SevenNet-0+D3(BJ) (machine-learned potential) gives Bi3SbO4F4 (Cm) a Voigt–Reuss–Hill shear modulus of 32.94 GPa, a Hill Young's modulus EH of 80.68 GPa and a ν_VRH of 0.225.
PET-OMat-S (machine-learned potential) gives Sc2AuAl (P4/mmm) a Voigt–Reuss–Hill shear modulus of 29.99 GPa, a Hill Young's modulus EH of 80.42 GPa, a c11 of 109.4 GPa, a c12 of 62.86 GPa, a c13 of 81.04 GPa and a c33 of 89.56 GPa.
PET-OMat-S (machine-learned potential) gives CuIr2 (P-3m1) a Voigt–Reuss–Hill shear modulus of 135.4 GPa, a Hill Young's modulus EH of 346.3 GPa, a c11 of 506.0 GPa, a c12 of 176.3 GPa, a c13 of 142.3 GPa and a c33 of 426.0 GPa.
DFT-PBEsol gives LaNbS4 (C2/c) a Voigt–Reuss–Hill shear modulus of 27.27 GPa, a Hill Young's modulus EH of 72.79 GPa, a ν_VRH of 0.334, an aggregate compressional wave velocity VP of 4.989 km/s and a vt (polycrystal) of 2.489 km/s.
DFT-PBEsol predicts that Ca2ZnO3 (Cmc21) has a Voigt–Reuss–Hill shear modulus of 31.74 GPa, a Hill Young's modulus EH of 86.07 GPa, a ν_VRH of 0.356, an aggregate compressional wave velocity VP of 6.191 km/s and a vt (polycrystal) of 2.928 km/s.
DFT-PBEsol predicts that AlGa3S4Te2 (Cm) has a Voigt–Reuss–Hill shear modulus of 19.81 GPa, a Hill Young's modulus EH of 47.91 GPa, a Γ-point frequency of the computational cell's topmost phonon branch of 437.3 cm^-1, a mixing energy relative to Ga2S2Te and Al2S2Te in the I41md structure of 0.600 meV per atom, a ν_VRH of 0.209 and an aggregate compressional wave velocity VP of 3.627 km/s.
PET-OMat-S (machine-learned potential) gives Os4Al3Si (P4/mmm) a Voigt–Reuss–Hill shear modulus of 108.9 GPa, a Hill Young's modulus EH of 283.6 GPa, a c11 of 364.6 GPa, a c12 of 183.4 GPa, a c13 of 179.4 GPa and a c33 of 340.1 GPa.
SevenNet-l3i5 (machine-learned potential) predicts that Mg4RhAu (P4/mmm) (remark: doubtful: it relaxed to a cell whose proportions differ from the given one's by over 8%) has a Voigt–Reuss–Hill shear modulus of 18.01 GPa, a Hill Young's modulus EH of 49.92 GPa, a c11 of 84.79 GPa, a c12 of 79.22 GPa, a c13 of 65.78 GPa and a c33 of 74.96 GPa.
MACE-MPA-0 (machine-learned potential) predicts that Hg2Zn2S3Te (P3m1) has a Voigt–Reuss–Hill shear modulus of 11.55 GPa, a Hill Young's modulus EH of 31.85 GPa, a c11 of 55.23 GPa, a c12 of 34.10 GPa, a c13 of 34.69 GPa and a c33 of 87.41 GPa.
SevenNet-l3i5+D3(BJ) (machine-learned potential) gives LaSeCl (Pmmn) (remark: doubtful: it relaxed to a cell whose proportions differ from the given one's by over 8%) a Voigt–Reuss–Hill shear modulus of 9.99 GPa, a Hill Young's modulus EH of 28.09 GPa and a ν_VRH of 0.406.
PET-OMat-S+D3(BJ) (machine-learned potential) predicts that KGeP (P3m1) has a Voigt–Reuss–Hill shear modulus of 21.84 GPa, a Hill Young's modulus EH of 54.46 GPa, a c11 of 80.27 GPa, a c12 of 16.92 GPa, a c13 of 18.14 GPa and a c33 of 58.93 GPa.
DFT-PBEsol predicts that MnHfO3 (R-3) has a Voigt–Reuss–Hill shear modulus of 45.97 GPa, a Hill Young's modulus EH of 125.7 GPa, a maximum local spin moment of 4.196 Bohr magnetons, a ν_VRH of 0.367 and an aggregate compressional wave velocity VP of 5.274 km/s.
PET-OMat-S (machine-learned potential) gives MgSbSe2Br (C2/m) a Voigt–Reuss–Hill shear modulus of 13.84 GPa, a Hill Young's modulus EH of 34.04 GPa, a ν_VRH of 0.230, an aggregate compressional wave velocity VP of 2.913 km/s, a vt (polycrystal) of 1.725 km/s and an elastic Debye temperature θD of 188.7 K.
PET-MAD-S 1.6 (machine-learned potential) predicts that Al7P6As (R3m) has a Voigt–Reuss–Hill shear modulus of 46.24 GPa, a Hill Young's modulus EH of 115.8 GPa, a c11 of 148.8 GPa, a c12 of 47.51 GPa, a c13 of 37.60 GPa and a c33 of 159.3 GPa.
PET-OMAD-S (machine-learned potential) predicts that IrAsTe (Pmn21) has a Voigt–Reuss–Hill shear modulus of 71.53 GPa, a Hill Young's modulus EH of 182.6 GPa, a ν_VRH of 0.276, an aggregate compressional wave velocity VP of 4.663 km/s, a vt (polycrystal) of 2.592 km/s and an elastic Debye temperature θD of 313.9 K.
SevenNet-l3i5 (machine-learned potential) predicts that BaFeSeO6 (P312) has a Voigt–Reuss–Hill shear modulus of 33.41 GPa, a Hill Young's modulus EH of 88.62 GPa, a c11 of 157.2 GPa, a c12 of 81.66 GPa, a c13 of 50.87 GPa and a c33 of 108.3 GPa.
DFT-PBEsol gives In5AlSb6 (R3) a Voigt–Reuss–Hill shear modulus of 21.35 GPa, a Hill Young's modulus EH of 55.12 GPa, a c11 of 74.86 GPa, a c12 of 32.01 GPa, a c13 of 23.40 GPa and a c33 of 87.80 GPa.
DFT-PBEsol gives TlYTe2 (R3m) a Voigt–Reuss–Hill shear modulus of 18.39 GPa, a Hill Young's modulus EH of 46.95 GPa, a c11 of 54.16 GPa, a c12 of 21.25 GPa and a c13 of 25.27 GPa.
SevenNet-l3i5 (machine-learned potential) gives Sr3YO (Pm-3m) a Voigt–Reuss–Hill shear modulus of 13.19 GPa, a Hill Young's modulus EH of 34.50 GPa, a c11 of 42.56 GPa, a c12 of 23.64 GPa, a c44 of 16.47 GPa and a ν_VRH of 0.308.
MACE-MPA-0 (machine-learned potential) gives Co3CuAl2 (P4mm) a Voigt–Reuss–Hill shear modulus of 70.08 GPa, a Hill Young's modulus EH of 182.7 GPa, a c11 of 202.7 GPa, a c12 of 113.9 GPa, a c13 of 142.5 GPa and a c33 of 193.8 GPa.
PET-MAD-S 1.6 (machine-learned potential) predicts that V3C2Si (P63/mmc) has a Voigt–Reuss–Hill shear modulus of 140.1 GPa, a Hill Young's modulus EH of 344.8 GPa, a c11 of 379.4 GPa, a c12 of 110.1 GPa, a c13 of 135.6 GPa and a c33 of 401.2 GPa.
MACE-MPA-0 (machine-learned potential) gives Ga3SbN3As (P3m1) a Voigt–Reuss–Hill shear modulus of 25.66 GPa, a Hill Young's modulus EH of 68.52 GPa, a c11 of 181.1 GPa, a c12 of 78.31 GPa, a c13 of 20.16 GPa and a c33 of 88.31 GPa.
PET-OMAD-S (machine-learned potential) gives RbZnGaBr6 (P312) a Voigt–Reuss–Hill shear modulus of 6.75 GPa, a Hill Young's modulus EH of 17.84 GPa, a c11 of 35.66 GPa, a c12 of 16.48 GPa, a c13 of 10.52 GPa and a c33 of 16.86 GPa.
DFT-PBEsol gives MgHg2Zn2Se5 (Imm2) a Voigt–Reuss–Hill shear modulus of 18.53 GPa, a Hill Young's modulus EH of 50.00 GPa, a ν_VRH of 0.349, an aggregate compressional wave velocity VP of 3.601 km/s and a vt (polycrystal) of 1.732 km/s.
PET-OMAD-S (machine-learned potential) predicts that Y2PtZn (Amm2) has a Voigt–Reuss–Hill shear modulus of 19.00 GPa, a Hill Young's modulus EH of 52.80 GPa, a ν_VRH of 0.390, an aggregate compressional wave velocity VP of 3.550 km/s, a vt (polycrystal) of 1.510 km/s and an elastic Debye temperature θD of 181.8 K.
SevenNet-l3i5 (machine-learned potential) predicts that Na2InBiCl6 (R3) has a Voigt–Reuss–Hill shear modulus of 4.99 GPa, a Hill Young's modulus EH of 13.44 GPa, a c11 of 21.06 GPa, a c12 of 12.78 GPa, a c13 of 11.01 GPa and a c33 of 20.15 GPa.
PET-OMat-S (machine-learned potential) predicts that LaPrSc2Pt4Zn2 (C222) has a Voigt–Reuss–Hill shear modulus of 20.94 GPa, a Hill Young's modulus EH of 58.70 GPa, a Γ-point frequency of the computational cell's topmost phonon branch of 246.6 cm^-1, a mixing energy relative to LaScPt2Zn and PrScPt2Zn in the I-4m2 structure of -0.192 meV per atom, a ν_VRH of 0.402 and an aggregate compressional wave velocity VP of 3.550 km/s.
DFT-PBEsol predicts that In4Al3P4Sb3 (R3m) has a Voigt–Reuss–Hill shear modulus of 28.65 GPa, a Hill Young's modulus EH of 74.03 GPa, a c11 of 101.8 GPa, a c12 of 40.64 GPa, a c13 of 33.65 GPa and a c33 of 114.2 GPa.
PET-OMat-S (machine-learned potential) predicts that Al3Ga2N4P (Imm2) has a Voigt–Reuss–Hill shear modulus of 87.66 GPa, a Hill Young's modulus EH of 218.9 GPa, a Γ-point frequency of the computational cell's topmost phonon branch of 695.0 cm^-1, a mixing energy relative to Al5N4P and Ga5N4P in the Imm2 structure of -5.056 meV per atom, a ν_VRH of 0.249 and a Vickers hardness (empirical model) of 13.24 GPa.
PET-OMAD-S (machine-learned potential) gives AgBiSCl2 (Cmcm) a Voigt–Reuss–Hill shear modulus of 17.42 GPa, a Hill Young's modulus EH of 46.40 GPa, a ν_VRH of 0.331, an aggregate compressional wave velocity VP of 3.394 km/s, a vt (polycrystal) of 1.704 km/s and an elastic Debye temperature θD of 199.4 K.
PET-OMAD-S (machine-learned potential) predicts that cubic perovskite KTO (starting from the Pm-3m structure) has a Voigt–Reuss–Hill shear modulus of 119.9 GPa, a Hill Young's modulus EH of 297.9 GPa, a c11 of 428.9 GPa, a c12 of 74.64 GPa, a c44 of 91.88 GPa and a ν_VRH of 0.242. In the lab, KTaO3 (Pm-3m) shows a shear modulus of 124 GPa, a Young's modulus of 316 GPa, a C11 of 434.4 GPa (cubic perovskite, single crystal, Brillouin scattering), a C12 of 102.7 GPa (cubic perovskite, single crystal, Brillouin scattering), a C44 of 99 GPa (cubic perovskite, single crystal, Brillouin scattering) and a Poisson's ratio of 0.27.
SevenNet-l3i5 (machine-learned potential) gives Y6O (P-31m) a Voigt–Reuss–Hill shear modulus of 7.82 GPa, a Hill Young's modulus EH of 21.89 GPa, a c11 of 59.95 GPa, a c12 of 22.51 GPa, a c13 of 27.26 GPa and a c33 of 52.03 GPa.